{"compound": "W₂Si", "space_group": "#70", "system": "Ga atom occupying a Si lattice site, on 1 of 12 sublattice sites", "method": "r2SCAN", "density of states within about 0.4 eV of the Fermi level [states/eV per atom]": 0.465}
{"compound": "Zn₂GaNO₂ (100)", "space_group": "#36", "system": "film thickness 14.4 Å", "method": "HISS", "calculated smallest direct gap [eV]": 3.591}
{"compound": "Ca₄N₂BrI", "space_group": "#166", "method": "HISS+SOC", "calculated band gap [eV]": 3.64}
{"compound": "CrNi₈", "space_group": "#139", "system": "Zn atom occupying a Ni lattice site (next to 1 Cr and 11 Ni), on 1 of 24 sublattice sites", "method": "PBEsol", "density of states within about 0.4 eV of the Fermi level [states/eV per atom]": 1.496, "spin polarisation near the Fermi level [%]": -3.63, "largest spin moment on one atom [μB]": 0.091}
{"compound": "Zr2S", "space_group": "P-3m1", "system": "Te substituting for S, 1 in 9", "method": "HSE06", "density of states within about 0.4 eV of the Fermi level [states/eV per atom]": 0.331}
{"compound": "InGaNAs", "space_group": "#25", "system": "neutral Ga interstitial, 32-atom simulation cell, with respect to the elemental phases", "method": "PBEsol", "formation energy [eV]": 0.94}
{"compound": "CaY2Se4", "space_group": "Imma", "measured": "CaY2Se4 (Yb3Se4 type): density 4.47 g/cm³ (X-ray)", "method": "HSE06", "lattice constant a [Å]": 8.288, "lattice constant b [Å]": 8.341, "lattice constant c [Å]": 11.49, "density [g/cm³]": 4.465, "mean distance to the nearest neighbour [Å]": 2.859, "shortest distance between two atoms [Å]": 2.829}
{"compound": "In₂PBi", "space_group": "#122", "system": "neutral Bi vacancy, 32-atom simulation cell, with respect to the elemental phases", "method": "r2SCAN", "remark": "doubtful", "formation energy [eV]": 2.31}
{"compound": "BaPdSi", "space_group": "#198", "measured": "a = 6.666 Å (powder X-ray diffraction)", "method": "r2SCAN", "lattice constant a [Å]": 6.703, "density [g/cm³]": 5.994, "mean distance to the nearest neighbour [Å]": 2.642, "shortest distance between two atoms [Å]": 2.403}
{"compound": "Gd₂CuS₂Te₂O₁₄", "space_group": "#2", "system": "neutral O vacancy (site 1 of 7), 42 atoms per supercell", "method": "DD-RSH-CAM", "remark": "doubtful", "calculated widest gap near the Fermi level [eV]": 6.462}
{"compound": "CdHg2S3", "space_group": "Cmc21", "system": "(100) surface, 12.4 Å film", "method": "r2SCAN", "ionization potential [eV]": 5.48}
{"compound": "CrIr (100)", "space_group": "#65", "system": "film thickness 11.4 Å", "method": "r²SCAN+rVV10", "remark": "doubtful: the run may have ended in a false, metastable or unconverged electronic or spin state", "work function [eV]": 4.29}
{"compound": "Ta₄AlC₃", "space_group": "#194", "system": "Au atom occupying an Al lattice site, 16.7% Au substitution", "method": "HSE06", "density of states within about 0.4 eV of the Fermi level [states/eV per atom]": 0.212}
{"compound": "Hf2Se3", "space_group": "R-3", "method": "HSE06", "density of states within about 0.4 eV of the Fermi level [states/eV per atom]": 0.303}
{"compound": "CsK₂Br₃ (010)", "space_group": "#71", "system": "film thickness 3.4 Å", "method": "PBEsol+D3(BJ)", "remark": "doubtful: it includes the strain energy of another functional's geometry", "surface energy [J/m2]": 0.20}
{"compound": "Mg₄Ag₅Zn", "system": "(110)-oriented film, ca. 9 Å thick, outermost magnesium exchanged for indium", "method": "HSE06", "remark": "doubtful", "density of states within about 0.2 eV of the Fermi level [states/eV per atom]": 0.294}